Computed values

* θ-alumina in C2/m, #12, +3% equibiaxial strain in (001), other strain components zero: rigid-ion Morse (force field) (remark: without LO-TO splitting) highest Γ-point phonon frequency 877 cm^-1 [expt.: unstrained Al2O3 (corundum, R-3c): highest zone-centre phonon 751 cm⁻¹ (ceramic, Raman backscattering)]
* Al1 Fe2 Mo1 in Fm-3m, #225: PBEsol (remark: not the ground state; without LO-TO splitting) highest Γ-point phonon frequency 357 cm^-1
* BiSbTe3 in Cm: PET-OMat-S+D3(BJ) (machine-learned potential) (remark: without LO-TO splitting) highest Γ-point phonon frequency 155 cm^-1 [expt.: BiSbTe3 (alloy, R-3m): highest zone-centre phonon 155.5 cm⁻¹ (Raman)]
* Al1 As1 Ga1 Sb1 in P3m1, #156: SevenNet-0+D3(BJ) (machine-learned potential) (remark: without LO-TO splitting) highest Γ-point phonon frequency 311 cm^-1
* SrAl4 in I4/mmm: PET-OMat-S (machine-learned potential) (remark: without LO-TO splitting) highest Γ-point phonon frequency 354 cm^-1
* Cd1 Mg1 S1 Se1 in P3m1, #156: MACE-MPA-0 (machine-learned potential) (remark: without LO-TO splitting) highest Γ-point phonon frequency 278 cm^-1
* ordered Ca0.5Sr0.5O2 in I422, #97: optB86b-vdW (remark: without LO-TO splitting) highest Γ-point phonon frequency 844 cm^-1
* Hf1 O6 Pb2 Sn1 in Pmm2, #25: MACE-MPA-0 (machine-learned potential) (remark: without LO-TO splitting) highest Γ-point phonon frequency 709 cm^-1
* Mo3 S4 Se2, atomically thin sheet, -0.5% in-plane biaxial strain: Stillinger-Weber (force field) (remark: without LO-TO splitting) highest Γ-point phonon frequency 496 cm^-1
* Al1 Ga1 P1 Sb1 in R3m, #160: MACE-MPA-0 (machine-learned potential) (remark: without LO-TO splitting) highest Γ-point phonon frequency 373 cm^-1
* Au1 Cu1 I2 in P3m1, #156: PET-OMat-S (machine-learned potential) (remark: without LO-TO splitting) highest Γ-point phonon frequency 142 cm^-1
* TiBiAl2O6 in R3: PET-OMat-S (machine-learned potential) (remark: without LO-TO splitting) highest Γ-point phonon frequency 678 cm^-1
* B2 AlRu in Pm-3m, #221: optB88-vdW (remark: without LO-TO splitting) highest Γ-point phonon frequency 299 cm^-1
* Mn6 Ni5 Pt1 in P2/m, #10: PET-OMat-S (machine-learned potential) (remark: without LO-TO splitting) highest Γ-point phonon frequency 263 cm^-1
* gallium nitride, biaxially strained by +0.5% in the (0001) plane: PBEsol (remark: without LO-TO splitting) highest Γ-point phonon frequency 673 cm^-1 [expt.: unstrained GaN (P63mc): highest zone-centre phonon 692 cm⁻¹ (300 K, inelastic x-ray scattering)]
* Ba1 Te3 Zr1 in P63/mmc, #194: SevenNet-0 (machine-learned potential) (remark: without LO-TO splitting) highest Γ-point phonon frequency 144 cm^-1